How well do first-principles methods describe NiAs-type PtSb (P63/mmc)?

Band gap
- calculated, HISS+SOC: 0.00 eV
- calculated, optB88-vdW: 0.00 eV
- calculated, vdW-DF-C09: 0.00 eV
- calculated, SCAN: 0.00 eV
- calculated, r²SCAN-L: 0.00 eV
- calculated, PBE: 0.00 eV
- calculated, LDA: 0.00 eV
- calculated, WC: 0.00 eV
- calculated, PBEsol+SOC: 0.00 eV
- calculated, HSE06: 0.00 eV
- calculated, r²SCAN+SOC: 0.00 eV
- calculated, LAK: 0.00 eV
- calculated, r2SCAN: 0.00 eV
- calculated, PBEsol: 0.00 eV
- expt.: 0 eV (B8_1, a metal, no gap)

Volume
- calculated, LDA: 20.46 Å³/atom
- calculated, PBE: 21.41 Å³/atom
- calculated, PBEsol+SOC: 20.55 Å³/atom
- calculated, optB88-vdW: 21.66 Å³/atom
- calculated, HISS+SOC: 20.26 Å³/atom
- calculated, PET-OMAD-S (machine-learned potential): 20.59 Å³/atom
- calculated, the RPA on the volume (on r²SCAN's orbitals): 20.71 Å³/atom
- calculated, SevenNet-0 (machine-learned potential): 21.32 Å³/atom
- calculated, r²SCAN-L: 21.43 Å³/atom
- calculated, MACE-MPA-0 (machine-learned potential): 21.47 Å³/atom
- calculated, r2SCAN: 20.9 Å³/atom
- calculated, PBEsol: 20.58 Å³/atom
- calculated, PET-MAD-S 1.6 (machine-learned potential): 20.91 Å³/atom
- calculated, HSE06: 20.61 Å³/atom
- expt.: 20.20 Å³/atom (diffraction)
- expt.: 20.10 Å³/atom (diffraction)

Superconducting temperature
- calculated, anisotropic Eliashberg theory in PBEsol: 1.6 K
- calculated, PBEsol+SOC: 1.5 K
- calculated, PBEsol+SOC, by Allen and Dynes formula: 1.8 K
- calculated, r²SCAN, by Allen and Dynes formula: 2.2 K
- calculated, r²SCAN, by McMillan's formula: 2.1 K
- calculated, r2SCAN: 1.9 K
- calculated, PBEsol+SOC, by McMillan's formula: 1.7 K
- calculated, isotropic Eliashberg theory in PBEsol: 1.3 K
- expt.: 2.1 K (B8_1)

Melting point
- calculated, PBEsol: 1212 K
- expt.: 1050 °C, or 1323 K (incongruent)

Lattice constant c
- calculated, PBE: 5.543 Å
- calculated, r2SCAN: 5.518 Å
- calculated, PBEsol: 5.462 Å
- expt.: 5.472 Å (NiAs type)

Lattice constant a
- calculated, r2SCAN: 4.176 Å
- calculated, PBEsol: 4.172 Å
- calculated, PBE: 4.222 Å
- expt.: 4.13 Å (NiAs type, composition may deviate from nominal)